{"formula": "MnFeCo", "sg": "P3m1", "xc": "SevenNet-0 (machine-learned potential)", "lowest optical phonon frequency at Γ (imaginary shown as negative) [cm-1]": 92.31}
{"formula": "wurtzite AlAs", "sg": "P63mc", "case": "Se substituting for As, 1 in 18", "xc": "DFT-PBEsol", "lattice parameter a [angstrom]": 4.030, "c [angstrom]": 6.526, "⟨d⟩ from the doped site to its 4 NNs [angstrom]": 2.543, "relative change in mean atomic volume [%]": 0.158}
{"formula": "Ge1 Ir1 Nb1", "sg": "Pnma", "case": "(010) facet, 3.9 Å film", "xc": "DFT-PBE", "density of electronic states g(E) within roughly 0.2 eV on either side of the Fermi level [states/eV per atom]": 0.904}
{"formula": "Ga2 Se1 Te1", "sg": "P63mc", "xc": "revTPSS", "electron effective mass [m0]": 0.13}
{"formula": "Ba2 Hf1 O4", "sg": "I4/mmm", "case": "neutral oxygen vacancy (next to 1 Hf), 35-atom cell", "xc": "DFT-PBEsol", "average outward breathing displacement of the defect's nearest neighbours [angstrom]": 0.097, "largest displacement magnitude among host-lattice atoms [angstrom]": 0.097}
{"formula": "Hf1 O4 Ti1", "sg": "C2/m", "case": "(100) facet, 18.3 Å film", "xc": "MACE-MPA-0 (machine-learned potential)", "surface energy per unit area [J m-2]": 1.46}
{"formula": "CoNiSi4", "sg": "R-3m", "case": "(11-20) surface, 7.6 Å film", "xc": "DFT-PBE", "remark": "doubtful", "density of electronic states g(E) within roughly 0.2 eV on either side of the Fermi level [states/eV per atom]": 0.406}
{"formula": "CdI2-type PtO2", "case": "ultrathin sheet, 2 layers", "xc": "rev-vdW-DF2", "hole effective mass (harmonic mean over directions) [m0]": 2.359}
{"formula": "MoPAs", "sg": "Cmc21", "xc": "DFT (r2SCAN)", "density of electronic states g(E) within roughly 0.2 eV on either side of the Fermi level [states/eV per atom]": 0.161}
{"formula": "Co1 Ni1 Si2", "sg": "Pmc21", "xc": "SevenNet-0 (machine-learned potential)", "volume per atom [Å³ per atom]": 12.0}
{"formula": "O3-type NaCrS2", "sg": "R-3m", "xc": "LAK", "net magnetization [μB per atom]": 0.75}
{"formula": "pyrite PdSe2", "case": "(001) facet, 9.4 Å film", "xc": "DFT-PBEsol", "surface energy per unit area [J m-2]": 0.35}
{"formula": "wurtzite InN", "sg": "P63mc", "case": "(11-20) surface, 7.2 Å film", "xc": "DFT-PBE", "⟨dNN⟩ [angstrom]": 2.121, "film thickness (nucleus to nucleus) [angstrom]": 5.454, "minimum interatomic distance [angstrom]": 2.084}
{"formula": "AlIn3P3As", "sg": "Amm2", "xc": "DFT-PBEsol", "volume per atom [Å³ per atom]": 24.6}
{"formula": "Al1 As3 Ga2", "sg": "Cm", "case": "neutral arsenic vacancy (next to 1 Al and 3 Ga), 30-atom cell", "xc": "DFT (r2SCAN)", "average outward breathing displacement of the defect's nearest neighbours [angstrom]": -0.168, "largest displacement magnitude among host-lattice atoms [angstrom]": 0.588}
{"formula": "Al3SbAs2", "sg": "P3m1", "xc": "HSE06@PBE", "theoretical band gap [eV]": 1.24}
{"formula": "B19 MoIr", "case": "(100) facet, 8.9 Å film", "xc": "DFT-PBE", "surface energy per unit area [J m-2]": 2.49}
{"formula": "ThCr2Si2-type BaFe2As2", "xc": "DFT-PBEsol", "volume per atom [Å³ per atom]": 18.8, "expt.": "volume = 20.43 Å³/atom (293 K, diffraction)"}
{"formula": "Mo1 S1 Se3 W1", "sg": "P3m1", "case": "neutral sulfur-on-tungsten antisite, 24-atom cell", "xc": "optB88-vdW", "remark": "doubtful: the moment doesn't fit the electron count, so bands are partly filled on this k-mesh", "total magnetic moment per cell [μB]": 0.619, "maximum local spin moment [μB]": 0.084}
{"formula": "C1 N2 Nb2 Ti1", "sg": "I4mm", "case": "(110) facet, 8.8 Å film", "xc": "DFT-PBE", "workfunction [eV]": 3.21}
{"formula": "Mg2 N4 Si1 Sn1", "sg": "I-4", "case": "neutral magnesium-on-silicon antisite, 40-atom cell, from the pure elements", "xc": "DFT-PBE", "E_form [eV]": 5.50}
{"formula": "Ge1 Se2", "sg": "Fdd2", "case": "(100) facet, 6.9 Å film", "xc": "HSE06@PBE", "theoretical band gap [eV]": 1.75, "expt.": "bulk Ge1 Se2 (amorphous): optical gap = 2.2 eV (optical absorption)"}
{"formula": "Ba", "sg": "Im-3m", "xc": "PET-OMat-S (machine-learned potential)", "longitudinal wave speed cL in a polycrystal [km s⁻¹]": 1.933, "transverse elastic wave velocity in the polycrystal [km s⁻¹]": 1.008, "θD from the mean sound velocity [K]": 84.02, "expt.": "longitudinal speed of sound = 2.16 km/s, transverse speed of sound = 1160 m/s (295 K), Debye temperature = 110.5 K"}
{"formula": "Ba3 O16 P4 Sr3", "sg": "C2/m", "case": "chlorine on the oxygen site (site 1 of 6), 1 in 16", "xc": "DFT-PBEsol", "lattice parameter a [angstrom]": 13.79, "lattice parameter b [angstrom]": 5.423, "c [angstrom]": 10.95, "d_avg (doped site to nearest atom) [angstrom]": 2.806, "relative change in mean atomic volume [%]": 13.55}